Computed values

Crystal  Space group  System  experimental value  Theory  Remark  Result
MgAg2SnS4  P-42m  -  -  r2SCAN0  -  mean atomic volume 23.7 Å^3/atom
Cs2NaInBr2Cl4  I4/mmm  -  -  r2SCAN+D3(BJ)  doubtful: the cell and its end members may not have kept one structure  ΔE_mix vs. Fm-3m Cs2NaInCl6 and Fm-3m Cs2NaInBr6 5.783 meV/atom
magnesium nitride (Mg3N2)  R-3c  +0.5% [0001] uniaxial strain  -  DFT-r2SCAN  -  mean lateral strain ε_lat -0.089 %
Ca2SnSe2S  Imm2  -  -  DFT-r2SCAN  -  electron band mass 0.16 mₑ
NaYS2  R3m  -  NaYS2 (R-3m): highest zone-centre phonon 279 cm⁻¹ (powder, Raman)  DFT-PBEsol  without LO-TO splitting  top zone-centre optical mode 280 cm-1
CsLiMnTe2  I-4m2  -  -  DFT-HSE06  not the ground state  lowest ω_opt(Γ) (< 0 if imaginary) 45.01 cm-1
ZnLaSn  P4/nmm  -  -  HISS+SOC  -  electronic density of states near the Fermi level (within about 0.2 eV) 0.423 states/eV per atom
tungsten ditelluride (WTe2)  P-6m2  -  WTe2 (1T' monolayer, Pmn21): band gap 0.06 eV (monolayer, film, doped, ARPES)  DFT (LDA)  -  computed VBM–CBM gap 0.98 eV
3R β-CuCNS  R3m  +2% [11-20] uniaxial strain  -  DFT-PBEsol  -  elastic strain energy 0.821 meV/atom; axial stress under uniaxial loading (tensile positive) 0.787 GPa
ordered Sc0.5Al0.5N  C2/m  +2% [100] uniaxial strain  -  TM  -  elastic strain energy 5.230 meV/atom; axial stress under uniaxial loading (tensile positive) 8.860 GPa
InGa4P5  R3m  -  -  DFT-PBEsol  -  ΔE_f -0.35 eV/atom
PtAl4Sn  P4/mmm  -  -  DFT-r2SCAN  -  mean atomic volume 19.7 Å^3/atom
Ti2Te  P6_3/mmc  -  -  PET-OMAD-S (machine-learned potential)  -  lowest ω_opt(Γ) (< 0 if imaginary) 74.25 cm-1
Ti2Ni  I4/mcm  -  Ti2Ni (Fd-3m): volume 14.94 Å³/atom (diffraction)  PET-OMat-S (machine-learned potential)  -  mean atomic volume 14.8 Å^3/atom
CaZrCl6  Fm-3m  -  -  DD-r2SCANH  -  computed minimum direct band gap 6.592 eV
PdCo8  I4/mmm  +1% equibiaxial strain in (001)  -  SevenNet-0 (machine-learned potential)  -  lowest ω_opt(Γ) (< 0 if imaginary) 106.6 cm-1
PbBrI  R-3m  at 2 GPa  -  HSE06+D3  -  computed minimum direct band gap 2.703 eV
Rh2PdAl  P4/mmm  -  -  PBEsol+SOC  -  computed VBM–CBM gap 0.00 eV
Ga3Al2P2Bi3  R3m  -  -  DFT-r2SCAN  -  ΔE_f -0.13 eV/atom
La4Sc  R-3m  at 0.5 GPa  -  HSE03  -  mean atomic volume 34.9 Å^3/atom
CaTlInBr3Cl  Cm  -  -  DFT-HSE06  doubtful: it includes the strain energy of another functional's geometry  ΔE_mix vs. Cm CaTlInBr4 and Cm CaTlInCl4 4.662 meV/atom
YAgSeTe  R-3m  -  -  r2SCAN+SOC  doubtful  electron band mass 0.56 mₑ
Nb3Mo2Co  P4/mmm  -  -  DFT-r2SCAN  -  electronic density of states near the Fermi level (within about 0.2 eV) 0.850 states/eV per atom
RbCo2P2  I4/mmm  -  -  SevenNet-0 (machine-learned potential)  without LO-TO splitting  top zone-centre optical mode 352 cm-1